SrZrSb2 (R-3m)
functional: PBEsol
volume: 29 Å³/atom

Ti7Ni6 (R-3m), -0.75% biaxial strain in the (0001) plane
functional: PBEsol
calculated band gap: 0.0 eV

Li3YAs2 (P-3m1)
functional: HSE06
remark: without LO-TO splitting
highest zone-center phonon: 448 cm-1

V3MoC4 (P4/mmm)
functional: PBEsol
elastic constant C44: 180.8 GPa
Poisson's ratio (Hill average): 0.234
longitudinal speed of sound in a polycrystal: 9.616 km/s
transverse speed of sound in a polycrystal: 5.665 km/s
elastic Debye temperature: 894.1 K

S2 Se4 Sn2 Ti1 (P-3m1, trigonal)
functional: TPSS
calculated smallest direct gap: 0.237 eV

Br2 H2 O1 S1 Zr2 (Pm, monoclinic), +2.4% shear strain between [100] and [010]
functional: r²SCAN+D3(BJ)
median energy of the optical transitions: 6.004 eV
energy relative to the unstrained cell: 2.201 meV/atom
shear stress: 1.706 GPa

C2H2N2Se (Pnma, orthorhombic)
functional: LDA
calculated band gap: 1.6 eV

MnPt7 (I4/mmm), +2.25% uniaxial strain along [001]
functional: SOGGA11
magnetic moment: 0.0 μB/atom

C5 Mo1 Si3 W1 (R3m, rhombohedral), -3% biaxial strain in the (0001) plane
functional: r2SCAN
strain normal to the (0001) plane: 1.395 %

SrSiO3 (Pm-3m), -1.5% biaxial strain in the (001) plane, other dimensions held
functional: PBEsol
electron effective mass: 0.35 m_e

V3Co (Pm-3n), -2% biaxial strain in the (110) plane
functional: r2SCAN
calculated band gap: 0.0 eV

wurtzite BP
functional: HSE06
volume: 12 Å³/atom
experimental value: BP (F-43m): volume 11.68 Å³/atom (diffraction)

Al3 Nb2 Zn1 (R-3m, rhombohedral)
functional: HSE06
volume: 15 Å³/atom

Ba2 Bi1 O6 Ta1 (Pmm2, orthorhombic), -3% uniaxial strain along [010], other dimensions held
functional: rSCAN
remark: doubtful
hole mass (harmonic mean over directions): 1.089 m_e

Ge2 O8 Si1 Ti1 (Cmmm, orthorhombic)
functional: rigid-ion Morse (force field)
volume: 9 Å³/atom

Li1 Mn1 S2 (C2/m, monoclinic), at 6 GPa
functional: PBEsol
lattice constant a: 5.816 Å
lattice constant b: 3.286 Å
lattice constant c: 5.579 Å
density: 3.925 g/cm³
mean distance to the nearest neighbour: 2.323 Å
mean distance from the Mn site to its 6 nearest neighbours: 2.292 Å